Task: estimate the optB88-vdW result for α-PbO (space group P4/nmm, no. 129) (remark: without LO-TO splitting).
Answer: highest zone-center phonon frequency 393 cm-1

Q: What does HSE06 hybrid DFT give for CsIBr2 (space group R-3m)?
A: The lowest optical phonon at the zone centre (negative if imaginary) is 30.75 cm⁻¹.

Q: What does optPBE-vdW give for Ta2VCrCo2 (space group C2/m, no. 12)?
A: The density of states within about 0.2 eV of the Fermi level is 1.447 states/eV per atom.

Task: estimate the PET-OMAD-S (machine-learned potential) result for RbLiMgS2 (space group I-4m2, no. 119).
Answer: formation energy -1.4 eV/atom

Q: What does PET-OMAD-S (machine-learned potential) give for Sr4BiAs (space group Cmcm, no. 63)?
A: The formation energy is -0.8 eV/atom.

Q: What does PET-MAD-S 1.6 (machine-learned potential) give for Lu2Zn2AsSbO2 (space group P4mm, no. 99)?
A: The elastic constant C44 is 20.76 GPa, the Poisson's ratio (Hill average) is 0.311, the longitudinal speed of sound in a polycrystal is 3.844 km/s, the transverse speed of sound in a polycrystal is 2.014 km/s and the elastic Debye temperature is 257.8 K.

Q: What does r2SCAN meta-GGA give for Mg2CdZn3Te6 (space group P3m1, no. 156) (+1.6% biaxial strain in the (0001) plane)?
A: The energy relative to the unstrained cell is 4.013 meV/atom and the mean in-plane stress, positive in tension is 1.253 GPa.

Q: What does HSE06 hybrid DFT give for full-Heusler LiPd2Si (remark: without LO-TO splitting)?
A: The highest zone-center phonon frequency is 436 cm-1.

Task: estimate the DFT (PBEsol) result for AlSb (+1.5% biaxial strain in the (110) plane).
Answer: lowest optical phonon at the zone centre (negative if imaginary) 301.6 cm⁻¹

Q: What does SevenNet-l3i5 (machine-learned potential) give for ZrTiNbN3 (space group I4mm, no. 107)?
A: The volume is 11 Å³/atom.

Q: What does DFT-LDA give for AlSe (space group R3m, no. 160)?
A: The formation energy is -0.7 eV/atom.

Experiment gives unstrained AgAlO2 (P63/mmc) a volume of 11.09 Å³/atom (diffraction).
Task: estimate the OFR2 result for AgAlO2 (space group P6_3/mmc, no. 194) (+0.75% uniaxial strain along [1-100]).
Answer: volume 11 Å³/atom

Task: estimate the DFT (PBEsol) result for Ta2GeB (space group P6_3/mmc, no. 194).
Answer: formation energy -0.6 eV/atom

Q: What does DFT (PBEsol) give for GdY3O4F4 (space group Cm, no. 8)?
A: The bulk modulus is 142 GPa.

Q: What does r2SCAN meta-GGA give for SrMn2Sb2 (space group P-3m1) (+2% biaxial strain in the (0001) plane) (remark: not the ground state; doubtful: it relaxed to a cell whose proportions differ from the given one's by over 8%)?
A: The density of states within about 0.2 eV of the Fermi level is 0.181 states/eV per atom, the spin polarisation near the Fermi level is -56.88 %, the largest spin moment on one atom is 4.608 μB, the energy relative to the unstrained cell is 6.602 meV/atom and the mean in-plane stress, positive in tension is 1.760 GPa.

Q: What does r2SCAN meta-GGA give for Ca2AuBi (space group Fm-3m, no. 225) (-2.25% biaxial strain in the (001) plane)?
A: The lowest optical phonon at the zone centre (negative if imaginary) is 33.94 cm⁻¹.